DFT results

Q: What does LDA give for TiSi2O6 (C2, #5) (ε = +3.6% along [010], all other strain components zero)?
A: The computed lowest direct bandgap is 4.518 eV.

Q: What does LMBJ give for ordered Hf0.25Zr0.75O2 (R-3m, #166)?
A: The computed lowest direct bandgap is 5.148 eV.

Task: estimate the PBEsol+DMFT result for rutile vanadium(IV) oxide (P42/mnm, #136) (+1.12% shear deformation between [110] and [001]).
Answer: largest local d moment surviving at long times in the paramagnet 0.659 μB, maximum short-time (τ = 0) d-shell moment 1.577 μB and mass enhancement m*/m 2.023

Q: What does r²SCAN give for W2SnHfO10 (Cm, #8) (remark: doubtful)?
A: The effective mass of electrons is 0.51 m_e.

Q: What does PET-OMat-S (machine-learned potential) give for MgZn4S4Te (Imm2)?
A: The average volume per atom is 23 A^3/atom.

Q: What does SG4 give for AlCaCuSe3 (Cm, #8)?
A: The average volume per atom is 25 A^3/atom.

Q: What does PBEsol give for Co2Ru3Mn (Amm2, #38)?
A: The near-Fermi-level density of states (DOS, window half-width ≈ 0.2 eV) is 1.118 states/eV per atom.

Task: estimate the r²SCAN result for HfZrTaNbSn2 (Ama2).
Answer: E_form -0.4 eV atom⁻¹

Task: estimate the vdW-DF result for Cu2PtMn (P4/mmm, #123) (at a pressure of 10 GPa).
Answer: average volume per atom 13 A^3/atom

Task: estimate the PBEsol result for Fr2KAlCl6 (Fm-3m).
Answer: G_VRH 10.50 GPa, VRH Young's modulus 27.01 GPa, c11 43.93 GPa, c12 9.66 GPa and c44 7.48 GPa

Task: estimate the r²SCAN result for double perovskite TaLa2LiO6 (+1.2% shear deformation between [100] and [010]).
Answer: energy difference ΔE with respect to the unstrained lattice 0.281 meV atom⁻¹ and shearing stress (τ) 0.582 GPa

Task: estimate the r2SCAN+D3(BJ) result for C6H8N2O2 (P21/c, #14).
Answer: orientationally averaged effective hole mass (harmonic average) 2.805 m_e

In the lab, BaTiO3 (R3m) shows a volume of 12.84 Å³/atom (diffraction).
Q: What does MACE-MPA-0 (machine-learned potential) give for barium metatitanate (BaTiO3) (I4/m, #87)?
A: The average volume per atom is 16 A^3/atom.

Task: estimate the HSE06 result for Rh3VAs4 (Pm).
Answer: magnetic moment 0.2 μ_B/atom

Q: What does PBEsol give for Hf3WTi2 (P4/mmm, #123) (remark: without LO-TO splitting)?
A: The highest phonon wavenumber at q = 0 (without LO–TO splitting) is 178 cm-1.

Task: estimate the HSEsol result for ZnPtPdTe6 (P312, #149).
Answer: computed bandgap 0.0 eV

Q: What does GW (G0W0@r2SCAN) give for HfRb4S4 (I-42m, #121)?
A: The computed lowest direct bandgap is 4.485 eV.

As measured, unstrained Mn4N (Pm-3m) has a density of 6.76 g/cm³ (X-ray).
Task: estimate the PBEsol result for tetramanganese nitride (Mn4N) (Pm-3m, #221) ((110) in-plane biaxial strain of +3%) (remark: doubtful).
Answer: volumetric mass density 7.415 g/cm3, nearest-neighbor distance averaged over all atoms 2.007 Å, shortest Mn–X distance (X in the first shell) 1.857 Å, maximum first-shell bond length around manganese 2.687 Å and perpendicular strain ε⊥ along the (110) normal -1.719 %

Q: What does PBEsol give for Ca4RuO6 (R-3c) (-0.8% uniaxial strain along [0001])?
A: The average volume per atom is 12 A^3/atom.

Q: What does rVV10 give for RuCaAs (P4/nmm, #129) (using the BaRuAs cell parameters)?
A: The nearest-neighbor distance averaged over all atoms is 2.733 Å and the average distance from the Ca site to its 8 nearest neighbors is 3.165 Å.

Q: What does TPSS give for elpasolite YKRb2F6 (Fm-3m, #225) (remark: doubtful)?
A: The orientationally averaged effective hole mass (harmonic average) is 6.392 m_e.

Q: What does HSE06+D3(BJ) give for C6H11NO2 (P-1, #2) (ε_[010] = +1.5%, uniaxial) (remark: doubtful: a label or description may not fit the structure that was computed)?
A: The effective mass of electrons is 2.06 m_e.

Task: estimate the HSE12s result for ZnCu2Pd6 (Fmmm, #69).
Answer: average volume per atom 14 A^3/atom

Q: What does optB88-vdW+U give for SrFeCr2O8 (P-3m1) (remark: doubtful: the run may have ended in a false, metastable or unconverged electronic or spin state)?
A: The near-Fermi-level density of states (DOS, window half-width ≈ 0.4 eV) is 0.233 states/eV per atom, the DOS spin polarization near EF is -99.97 % and the maximum local spin moment is 4.037 μB.

Q: What does PET-OMAD-S+D3(BJ) (machine-learned potential) give for BeCd6Se7 (R3)?
A: The average volume per atom is 25 A^3/atom.

Task: estimate the PBEsol result for Ba2SrRuO6 (Fm-3m).
Answer: near-Fermi-level density of states (DOS, window half-width ≈ 0.2 eV) 0.525 states/eV per atom, DOS spin polarization near EF 83.00 %, c11 233.0 GPa, c12 54.96 GPa, c44 10.33 GPa and maximum local spin moment 1.207 μB

Q: What does MACE-MPA-0 (machine-learned potential) give for Hf2Ir3Ni3 (Pmmm)?
A: The E_form is -0.7 eV atom⁻¹.

Task: estimate the r²SCAN result for Au4NbMg3 (P4/mmm, #123).
Answer: lattice constant a 3.109 Å, lattice constant c 14.40 Å, volumetric mass density 11.38 g/cm3, nearest-neighbor distance averaged over all atoms 2.831 Å, shortest Au–X distance (X in the first shell) 2.821 Å and maximum first-shell bond length around gold 3.109 Å

Q: What does HSE06 give for ordered ZnS0.25Se0.75 (Pmm2, #25)?
A: The volumetric mass density is 4.933 g/cm3, the nearest-neighbor distance averaged over all atoms is 2.411 Å, the lattice constant a is 3.983 Å, the length of lattice vector b is 7.970 Å, the lattice constant c is 5.626 Å and the average distance from the Zn site to its 4 nearest neighbors is 2.439 Å.

Task: estimate the PBEsol result for Co3Fe3Mn (Fmm2, #42) (ε_[010] = +2.4%, uniaxial).
Answer: average volume per atom 11 A^3/atom

As measured, unstrained SiO2 (P212121) has a volume of 15.57 Å³/atom (diffraction).
Q: What does PBEsol give for SiO2 (P212121) (+0.5% biaxial strain in the (001) plane)?
A: The average volume per atom is 15 A^3/atom.

Task: estimate the HSE06+D3 result for Al6Te2Se3S (P3m1, #156) ((0001) in-plane biaxial strain of -2%).
Answer: computed lowest direct bandgap 2.227 eV, orientationally averaged effective hole mass (harmonic average) 0.305 m_e, energy difference ΔE with respect to the unstrained lattice 7.760 meV atom⁻¹ and direction-averaged in-plane stress σip (positive for tension) -2.368 GPa